Calculated properties

According to DFT-PBEsol, Ga2AlP3 (Imm2) has an average volume per atom of 20.2 Å³/atom.
At the DFT (LDA) level, InAl<sub>2</sub>As<sub>2</sub>Bi (P3m1) shows a C<sub>33</sub> of 104.4 GPa, a C<sub>44</sub> of 20.27 GPa, a polycrystalline Poisson's ratio ν (Hill average) of 0.312, a longitudinal sound speed in the polycrystalline material of 3.947 km s⁻¹, a v<sub>t</sub> (polycrystal) of 2.061 km s⁻¹ and a Debye temperature derived from elastic moduli of 229.9 K.
At the DFT-PBEsol level, a 2D slab of ordered W<sub>0.5</sub>Mo<sub>0.5</sub>Se<sub>1.5</sub>Te<sub>0.5</sub> shows a unit-cell edge length a of 3.325 angstrom, a unit cell dimension b of 5.752 angstrom, a mean distance to the closest neighbouring atom of 2.551 angstrom and a separation of the outermost nuclei along the surface normal of 3.550 angstrom.
According to DFT-PBEsol, ZnSnSeTe (R3m) has a D<sub>calc</sub> of 6.668 g cm⁻³, a mean distance to the closest neighbouring atom of 2.810 angstrom, a unit-cell edge length a of 4.080 angstrom, a lattice parameter c of 20.24 angstrom and a mean distance between the zinc site and the 6 closest atoms of 2.787 angstrom.
At the SCAN level, Ta3GeS4O (P-6m2) shows an average DOS within approximately ±0.2 eV of the Fermi level of 0.322 states/eV per atom.
Experimentally, unstrained Ni3Sn2S2 (R-3m) has a volume of 16.19 Å³/atom (diffraction). According to vdW-DF2, shandite-type Ni<sub>3</sub>Sn<sub>2</sub>S<sub>2</sub> (R-3m) ((11-20)-plane biaxial strain: +3%) has an average volume per atom of 20.4 Å³/atom.
At the SevenNet-0 (machine-learned potential) level, L10 FePt (P4/mmm) (+1.6% (001) biaxial strain, out-of-plane dimension fixed) shows an E<sub>strained</sub> − E<sub>unstrained</sub> of 8.676 meV atom⁻¹ and an average of the two in-plane principal stresses (tension taken as positive) of 6.283 GPa.
At the MACE-MPA-0+D3(BJ) (machine-learned potential) level, BaAl2PbO6 (I-42m) (remark: without LO-TO splitting) shows a highest optical phonon frequency at Γ of 626 cm-1.